| compound | symmetry | system | method | remark | result | expt. |
|---|---|---|---|---|---|---|
| Zr3Ti3Zn2Si | P-62m | - | WC | - | N(E) within ~0.2 eV of E_F 1.493 states/eV per atom | - |
| ordered Mg0.25Cd0.75S0.25Te0.75 | Pm | - | DFT-PBEsol | - | transverse elastic wave velocity in the polycrystal 1.650 km s⁻¹; Debye temperature Θ_D from the average sound velocity 175.4 K | - |
| WOCl3 | Cmcm | - | r2SCAN+rVV10 | doubtful: two programs disagree under rVV10 | unit-cell edge length a 12.04 angstrom | - |
| WC-type NbN | P-6m2 | +4.5% shear strain between [11-20] and [1-100] | DFT-PBEsol | doubtful | directionally averaged bare plasma frequency 2.011 eV | NbN (Fm-3m): plasma energy 7.17 eV (film, 295 K, Drude-Lorentz fit to published optical spectra) |
| Zn2ZrO4 | Imma | - | DFT-HSE06 | - | calculated bandgap 3.89 eV | - |
| Ti2N (dititanium nitride) | R-3m | using the Mo2N cell parameters | DFT-HSE06 | - | calculated bandgap 0.00 eV | - |
| TaHfRu6 | P4/mmm | - | HISS+SOC | - | volume 14.5 A^3/atom | - |
| In6AlAs6Sb | R3m | at 4 GPa | PET-MAD-S 1.6 (machine-learned potential) | - | volume 26.7 A^3/atom | - |
| SrScZn2Ga2 | P-3m1 | - | TM | - | N(E) within ~0.2 eV of E_F 0.430 states/eV per atom | - |
| Ni4Cu3 | R3 | - | DFT-PBEsol | - | formation enthalpy 0.03 eV per atom | - |
| SrThF6 | Fm-3m | - | WC | - | calculated E_g^dir 7.143 eV | - |
| BeAg2SiSe4 | I-4 | - | PET-OMat-S (machine-learned potential) | - | volume 22.9 A^3/atom | - |
| TiAuAl | P-62m | using the TiIrAl cell parameters | DFT-r2SCAN | - | N(E) within ~0.2 eV of E_F 0.804 states/eV per atom | - |
| Zn3S2Te | I-4m2 | - | DFT (LDA) | doubtful | directionally averaged hole effective mass (harmonic mean) 0.249 m0 | - |
| pyrochlore Lu2V2O7 | - | ε_[110] = +1.2%, uniaxial | MACE-MPA-0 (machine-learned potential) | - | volume 11.3 A^3/atom | - |
| KGaGe | P63/mmc | - | DFT (LDA) | - | volume 26.3 A^3/atom | - |
| ordered Mg0.5Zn0.5La2 | P4/mmm | - | DFT-PBEsol | - | N(E) within ~0.2 eV of E_F 1.257 states/eV per atom; directionally averaged bare plasma frequency 4.039 eV; free-carrier plasma energy in the ab plane 4.507 eV; ω_p ∥ c 2.885 eV; direction-averaged resistivity scaling figure of merit (ρ_0λ) 12.38 10⁻¹⁶ Ω m²; bulk resistivity × MFP, basal plane 10.42 10⁻¹⁶ Ω m² | - |
| ordered CsLaZn0.5Cd0.5Se3 | Amm2 | - | WC | doubtful: it includes the strain energy of another functional's geometry | formation enthalpy -1.47 eV per atom | - |
| Hf3C2N | P-3m1 | - | rev-vdW-DF2 | doubtful: it includes the strain energy of another functional's geometry | formation enthalpy -1.49 eV per atom | - |
| In2BSb3 | I-4m2 | - | DFT (LDA) | - | N(E) within ~0.2 eV of E_F 0.133 states/eV per atom | - |
| MgTaN2 | R-3m | - | DFT-r2SCAN | - | volume 10.4 A^3/atom | - |
| Zn2VO4 | Fd-3m | - | PET-OMat-S (machine-learned potential) | - | frequency of the highest optical mode at Γ in the computed cell 712.4 cm^-1 | - |
| Sr2CuO4 | I4/mmm | - | DFT-r2SCAN | - | volume 13.0 A^3/atom | - |
| ScNbO4 (scandium niobate) | Cmc2_1 | ε_biax = +0.8% in the (001) plane | DFT-HSE06 | - | calculated E_g^dir 4.478 eV; strain-induced change in total energy 1.455 meV/atom; average in-plane stress (tensile positive) 2.295 GPa | unstrained ScNbO4 (monoclinic wolframite-type, P2/c): band gap 4.8 eV (powder, UV-vis diffuse reflectance) |
| SrNiRuGe2 | I-4m2 | under biaxial strain of +3% in the (001) plane, other dimensions fixed | DFT-HSE06 | - | calculated bandgap 0.00 eV | - |
| RbCu3SSe | P3m1 | - | mBEEF | - | volume 27.3 A^3/atom | - |
| InGa2N2As | P3m1 | pressurized to 5 GPa | vdW-DF-cx | - | N(E) within ~0.2 eV of E_F 0.100 states/eV per atom | - |
| MnNi2Ga | P4/mmm | on the lattice of MnIr2Ga | DFT-PBEsol | - | net spin moment 1.15 μB per atom | unstrained MnNi2Ga (Fm-3m): saturation moment per atom 1 μB (bulk samples) |
| τ-MnAl | P4/mmm | +1% uniaxial strain along [100] | DFT (LDA) | - | volume 12.2 A^3/atom | - |
| Ni2SiO4 | Fd-3m | -0.8% biaxial strain in the (110) plane | SevenNet-0 (machine-learned potential) | - | volume 9.5 A^3/atom | unstrained Ni2SiO4 (Fd-3m): volume 9.30 Å³/atom (293 K, diffraction) |
| TaVSn | Imma | - | MACE-MPA-0 (machine-learned potential) | - | arithmetic mean of the Voigt and Reuss shear moduli 69.00 GPa; Hill-averaged Young's modulus 183.3 GPa; Poisson's ratio ν_H in the Hill approximation 0.328; longitudinal acoustic velocity (polycrystalline average) 4.966 km s⁻¹; transverse elastic wave velocity in the polycrystal 2.512 km s⁻¹; Debye temperature Θ_D from the average sound velocity 321.4 K | - |
| ordered Mg0.75Zn0.25O | P4/mmm | - | DFT-PBEsol | - | volume 9.5 A^3/atom | - |